With GGA-PBE, we obtain for Co<sub>3</sub>NiSi<sub>8</sub> (C2/m, no. 12) (-3.6% uniaxial strain along [001]) a density of states within about 0.4 eV of the Fermi level of 0.277 states/eV per atom, an energy relative to the unstrained cell of 10.59 meV/atom and a uniaxial stress, positive in tension of -7.373 GPa.
With GGA-PBE, we obtain for ordered Ba<sub>0.5</sub>Ca<sub>0.5</sub>CuSe<sub>2</sub> (P4/mmm, no. 123) a formation energy of -1.0 eV per atom.
With PBE+D3, we obtain for sillimanite (Al<sub>2</sub>SiO<sub>5</sub>) (-1% uniaxial strain along [001]) a calculated smallest direct gap of 5.289 eV. In experiments on unstrained Al2SiO5 (Pnma), the band gap is 9.1 eV (single crystal, XPS valence edge plus core-level electron energy loss onset).
With GGA-PBE, we obtain for NaMn2InTe4 (I-42m) (+1.5% uniaxial strain along [110]) a mean electron effective mass of 0.94 electron masses.
Calculations on Sn<sub>6</sub>O (P-31m, no. 162) with rev-vdW-DF2 yield a volume of 24 Å³ per atom.
With GGA-PBEsol, we obtain for an ultrathin sheet of NbReS<sub>4</sub> a calculated band gap of 1.2 eV.
With GFN1-xTB (tight binding), we obtain for ordered Ga<sub>0.125</sub>Al<sub>0.875</sub>As (C2/m, no. 12) (-0.75% uniaxial strain along [100]) (remark: doubtful: it relaxed to a cell whose proportions differ from the given one's by over 8%) a volume of 17 Å³ per atom.
Calculations on Bi2Te3 (R-3m) with PBE+D3(BJ) yield a lattice constant a of 4.387 Å, a lattice constant c of 30.26 Å, a density of 7.908 g/cm³ and a mean distance to the nearest neighbour of 3.104 Å. Measurements on it find a = 4.385, c = 30.483 Å (tellurobismuthite) and a density of 7.73 g/cm³ (298 K).